As measured, AgLaTiO4 (P4/nmm) has a volume of 13.31 Å³/atom (diffraction). At the N12 level, AgLaTiO4 (P4/nmm) shows an average volume per atom of 13.6 A^3/atom.
According to PET-OMat-S (machine-learned potential), tetragonal Ir₂FeNi (I4̄m2) has an average volume per atom of 13.0 A^3/atom.
According to DFT (PBEsol), monoclinic LaAuSe₂ (C2/m) (-1% (001) biaxial strain) has an average volume per atom of 28.4 A^3/atom.
According to r2SCAN meta-GGA, tetragonal AgHg₂InSe₄ (I4̄2m) has an average volume per atom of 28.8 A^3/atom.
Experiment gives TiPt (Pm-3m) a volume of 16.26 Å³/atom (diffraction). At the BEEF-vdW level, B19 TiPt (Pmma) shows an average volume per atom of 15.8 A^3/atom.
Measurements on Ti2Pd (I4/mmm) find a volume of 16.00 Å³/atom (diffraction). At the r2SCAN meta-GGA level, MoSi2-type Ti₂Pd shows an average volume per atom of 16.0 A^3/atom.
At the r2SCAN+D3(BJ) level, PtPdTe3S (P3m1) shows an average volume per atom of 22.5 A^3/atom.
According to DFT (PBEsol), Ca4Pt2FeNiN2 (I4/mmm) (-0.8% biaxial strain in the (001) plane) has an average volume per atom of 16.7 A^3/atom.
Experiment gives Au3In (Pmmn) a volume of 17.98 Å³/atom (diffraction). According to MACE-MPA-0 (machine-learned potential), orthorhombic Au₃In (Pmmn) has an average volume per atom of 19.0 A^3/atom.
According to PET-MAD-S 1.6 (machine-learned potential), Cs2RbBr3F6 (C2/m) has an average volume per atom of 29.4 A^3/atom.
At the DFT (PBEsol) level, cubic ZnPd₃Cu₄ (Im3̄m) shows an average volume per atom of 12.8 A^3/atom.
According to MACE-MPA-0 (machine-learned potential), ZnHgSe2 (Cm) (+1% uniaxial strain along [001]) has an average volume per atom of 27.2 A^3/atom.
According to r2SCAN meta-GGA, monoclinic Sr₂Zn₂In₂GaSn₃ (C2) has an average volume per atom of 26.0 A^3/atom.
At the r2SCAN+D3(BJ) level, BiSbOS2 (P4/nmm) (+3% biaxial strain in the (001) plane) shows an average volume per atom of 21.5 A^3/atom.
According to HSE03, cubic Sr₃InO (Pm3̄m) (-1% (001) biaxial strain) has an average volume per atom of 28.2 A^3/atom.
According to HSE06 hybrid DFT, orthorhombic Cs₂PtCl₂Br₂ (Pmm2) has an average volume per atom of 41.0 A^3/atom.
Experimentally, Mo3Si (Pm-3n) has a volume of 14.58 Å³/atom (diffraction). At the r2SCAN meta-GGA level, A15 Mo₃Si (Pm3̄n) shows an average volume per atom of 14.6 A^3/atom.
At the HSE06 hybrid DFT level, tetragonal SrTe₃ (P4/mbm) (remark: doubtful: the cell's symmetry or starting geometry may have kept it from a lower structure) shows an average volume per atom of 32.5 A^3/atom.
Experimentally, SnTe (Fm-3m) has a volume of 31.11 Å³/atom (diffraction). At the HISS level, rock-salt SnTe (Fm-3m) shows an average volume per atom of 32.5 A^3/atom.
According to OFR2, hexagonal LaAuSn (P6₃mc) has an average volume per atom of 25.5 A^3/atom.
At the PET-OMAD-S (machine-learned potential) level, tetragonal SrLi₂Te₂ (I4/mmm) shows an average volume per atom of 25.9 A^3/atom.
According to BEEF-vdW, orthorhombic Nb₅Pt₃ (Cmmm) has an average volume per atom of 17.1 A^3/atom.
At the r2SCAN+D3(BJ) level, tetragonal In₂Ga₃N₅ (I4̄m2) shows an average volume per atom of 12.8 A^3/atom.
According to HSE12, cubic Au₂As (Fm3̄m) has an average volume per atom of 20.1 A^3/atom.